| crystal | space group | case | method | remark | result | expt. |
|---|---|---|---|---|---|---|
| PbAl$_{2}$TiO$_{6}$ | C2/c | (001)-oriented surface, 5.5 Å thick layer | hybrid DFT (HSE06) | - | calculated band gap 4.52 eV | - |
| Sc$_{5}$Pd$_{4}$Zn | P4/mmm | - | DFT (r2SCAN) | - | density of states within about 0.4 eV of the Fermi level 0.675 states/eV per atom | - |
| CuZnP2O7 | C2 | N substituting for O (site 1 of 4), 1 in 28 | hybrid DFT (HSE06) | doubtful | calculated widest gap near the Fermi level 2.030 eV | - |
| Ca2Cu4PtGe3 | C222 | Al substituting for Ge (4-fold site), 1 in 9 | PET-OMat-S (machine-learned potential) | - | substitution energy -0.59 eV | - |
| Zr$_{4}$N$_{4}$BrClI$_{2}$ | Fmm2 | - | BEEF-vdW | - | electron effective mass 0.47 m_e | - |
| Ag$_{2}$Se | Pnma | - | TM | doubtful: it includes the strain energy of another functional's geometry | formation energy -0.03 eV/atom | Ag2Se (P212121): formation enthalpy -43 kJ/mol (298 K, thermochemical tables) |
| B$_{5}$P$_{2}$AsSb$_{2}$ | Imm2 | - | OFR2 | - | electron effective mass 0.39 m_e | - |
| Sc2RuIn | P4/mmm | (110) surface, 9.2 Å film | DFT (r2SCAN) | - | work function 4.00 eV | - |
| Pd$_{2}$PtGe$_{2}$ | Cmc2$_{1}$ | (010)-oriented surface, 6.8 Å thick layer | DFT (r2SCAN) | - | density of states within about 0.2 eV of the Fermi level 0.355 states/eV per atom | - |
| Ba$_{2}$LaAg$_{6}$ | - | (10-10) film, ~7 Å slab cut parallel to {11-20} of the hexagonal parent structure, with Hg occupying the outermost Ag sites | HISS | - | work function 3.19 eV | - |
| InSn2Sb | I-42d | (110) surface, 4.6 Å film | hybrid DFT (HSE06) | doubtful: it includes the strain energy of another functional's geometry | surface energy 0.49 J/m2 | - |
| gahnite (ZnAl$_{2}$O$_{4}$) | - | S$_{\mathrm{O}}$ defect, 1 out of 16 | r2SCAN+D4 | - | calculated widest gap near the Fermi level 3.639 eV; calculated gap between filled and empty levels 3.639 eV | - |